DFT results

We ran rSCAN on rock-salt YN (Fm-3m) and found that its volume is 14.6 Å³ per atom. Measurements on it find a volume of 14.50 Å³/atom (diffraction).